We ran r²SCAN+rVV10 on PbPuS$_{4}$Tl$_{2}$ (P2/m, monoclinic) and found that its V/N is 27 A^3/atom.

When CuMn$_{5}$O$_{24}$P$_{6}$ (P1, triclinic) is calculated with r²SCAN+U, the net magnetization is 0.39 T.

We ran GW (G0W0 from r²SCAN) on Ag$_{5}$S$_{6}$Sr$_{2}$Y (C2/m, monoclinic) and found that its calculated energy band gap is 2.5 eV.

When LiMnAs (P4/nmm) is calculated with r2SCAN, the V/N is 18 A^3/atom. When LiMnAs (P4/nmm) is measured, the volume is 18.72 Å³/atom (diffraction).

We ran r2SCAN on CrGaMnTa (F$\bar{4}$3m, cubic) and found that its N(E$_{F}$) including spin-orbit coupling is 0.03 per eV per atom.

When HfZrCO (R3m) is calculated with r2SCAN, the K$_{0}$ is 214 GPa.

We ran r2SCAN on SrGeS2 (Pm) and found that its mean Bader effective charge Q$_{B}$ of Sr is 1.53 e, its mean Bader effective charge Q$_{B}$ of Ge is 0.74 e and its mean Bader effective charge Q$_{B}$ of S is -1.13 e.

We ran r²SCAN+rVV10 on Bi$_{4}$In$_{3}$Mg$_{2}$ (C2/m, monoclinic) and found that its interband ε$_{2}$ at 3 eV is 14 and its interband ε$_{2}$ at 5 eV is 3.8.

When AsCaClEu (R3m, rhombohedral) is calculated with r²SCAN+rVV10, the total magnetic moment per atom is 1.8 μ_B/atom.

We ran r2SCAN on AmB$_{2}$Li$_{4}$O$_{6}$ (P4$_{2}$/mnm, tetragonal) and found that its c-axis hole effective mass is 30 m0.

We ran r²SCAN+rVV10 shifted to the HSE06 gap on C$_{8}$H$_{14}$K$_{2}$O$_{12}$ (P2$_{1}$/c, monoclinic) and found that its n (λ = 589 nm, E at 4° to c) is 1.51, its real part of the refractive index for E ∥ b at 589 nm is 1.55 and its index of refraction at 589 nm approximately perpendicular to the bc-plane is 1.65.

When C$_{6}$H$_{10}$Br$_{4}$FeN$_{2}$ (P2$_{1}$/m, monoclinic) is calculated with r²SCAN+rVV10, the total magnetic moment per atom is 0.0 μ_B/atom.